Simulation summary

- Al2GaCo (space group Cmcm), (010)-plane biaxial strain: -1%: r²SCAN+rVV10 density of states N(E) averaged over approximately E_F ± 0.2 eV 0.344 states/eV per atom, strain-induced change in total energy 1.713 meV per atom, average in-plane stress (σ_xx + σ_yy)/2 (tensile > 0) -2.103 GPa
- WIrNi4 (space group F-43m), -1.5% biaxial strain in the (001) plane, other dimensions held: LAK density of states N(E) averaged over approximately E_F ± 0.2 eV 0.985 states/eV per atom
- TaAu5 (space group P-62m): vdW-DF-cx density of states N(E) averaged over approximately E_F ± 0.2 eV 0.380 states/eV per atom
- Bi3Ga3Au4 (space group P3m1), (0001)-plane biaxial strain: -0.5%: HSE06 density of states N(E) averaged over approximately E_F ± 0.2 eV 0.342 states/eV per atom, strain-induced change in total energy 0.304 meV per atom, average in-plane stress (σ_xx + σ_yy)/2 (tensile > 0) -0.487 GPa
- FeHf2N (space group P6_3/mmc): LDA (VWN) density of states N(E) averaged over approximately E_F ± 0.2 eV 0.491 states/eV per atom, spin polarisation near the Fermi level 0.78 %, maximum local spin moment 1.092 Bohr magnetons
- SbAl3N2P2 (space group P3m1): r2SCAN density of states N(E) averaged over approximately E_F ± 0.2 eV 0.177 states/eV per atom
- Zr5Sn2C3 (space group R-3m): r2SCAN density of states N(E) averaged over approximately E_F ± 0.2 eV 0.275 states/eV per atom
- In2Sb2Se3Te3 (space group P2/m): LDA density of states N(E) averaged over approximately E_F ± 0.2 eV 0.288 states/eV per atom
- HfTa2N (space group P4/nmm): AM05 density of states N(E) averaged over approximately E_F ± 0.2 eV 0.642 states/eV per atom
- Ni7Ta (space group I4/mmm): PBEsol density of states N(E) averaged over approximately E_F ± 0.2 eV 1.227 states/eV per atom
- MnNi3 (space group P63/mmc): r²SCAN+SOC density of states N(E) averaged over approximately E_F ± 0.2 eV 0.719 states/eV per atom, maximum local spin moment 3.563 Bohr magnetons, maximum magnitude of the site-projected orbital moment 0.035 Bohr magnetons; vs measured: MnNi3 (alloy, Pm-3m): ordered moment = 3.2 μB (for Mn, Neutron diffraction)
- In2AuNi2 (space group P3m1), at 16 GPa: LDA density of states N(E) averaged over approximately E_F ± 0.2 eV 0.467 states/eV per atom
- TiPd (space group P4/nmm): PBEsol density of states N(E) averaged over approximately E_F ± 0.2 eV 1.023 states/eV per atom, mean Fermi velocity ⟨v_F⟩ 2.410 10⁵ m/s, Voigt–Reuss–Hill shear modulus 45.96 GPa, Hill-averaged Young's modulus 125.8 GPa, elastic modulus C11 177.5 GPa, elastic modulus C12 159.2 GPa
- Co2NiPt3 (space group P3m1): MGGAC density of states N(E) averaged over approximately E_F ± 0.2 eV 0.832 states/eV per atom, spin polarisation near the Fermi level -58.74 %, maximum local spin moment 2.178 Bohr magnetons
- FeSn2 (space group I4/mcm): PBEsol density of states N(E) averaged over approximately E_F ± 0.2 eV 0.535 states/eV per atom, spin polarisation near the Fermi level -25.45 %, maximum local spin moment 1.576 Bohr magnetons; vs measured: ordered moment = 1.7 μB (for Fe, at 5 K)
- Fe6PtPd (space group Fm-3m), +1.5% uniaxial strain along [001]: mBEEF density of states N(E) averaged over approximately E_F ± 0.2 eV 0.989 states/eV per atom, spin polarisation near the Fermi level -70.34 %, maximum local spin moment 3.027 Bohr magnetons, strain-induced change in total energy -0.807 meV per atom, uniaxial stress (tension positive) -1.368 GPa